Calculated properties

- In3P2As (No. 9): PBE0@PBE theoretical lowest direct bandgap 1.603 eV
- HfSeS (No. 164), +3% equibiaxial strain in (0001): PBE+D3(BJ) a-axis lattice constant 3.773 angstrom, cell length c 23.41 angstrom, calculated density 6.663 g/cm^3, mean nearest-neighbour distance 2.629 angstrom, shortest Se nearest-neighbour distance 2.680 angstrom, longest Se–X distance (X = first-shell neighbor) 2.681 angstrom
- silica (No. 180): GLLB-SC theoretical lowest direct bandgap 9.853 eV; vs lab value: SiO2 (P42/mnm): optical gap = 8.75 eV (single crystal, 290 K, optical absorption threshold)
- Ga4AlSb5 (I-4): PBEsol formation energy per atom -0.12 eV/atom
- Sn2Zn2P3As (No. 5), +2% equibiaxial strain in (010): HSE06@PBE theoretical energy gap 1.16 eV
- NiFe3B4 (No. 44), -2% [001] uniaxial strain: PBEsol longest Ni–X distance (X = first-shell neighbor) 2.133 angstrom, avg. transverse strain εT 0.608 %
- brookite (titanium dioxide), +1% equibiaxial strain in (001), other strain components zero: LAK electron effective mass m* 1.82 m_0; vs lab value: unstrained TiO2 (anatase, I41/amd): electron mass = 1 m_e (single crystal)
- rorisite (CaFCl) (P4/nmm), at 10 GPa: PET-OMat-S+D3(BJ) (machine-learned potential) atomic volume 15.0 Å3/atom; vs lab value: CaFCl (P4/nmm) at ambient pressure: volume = 17.23 Å³/atom (diffraction)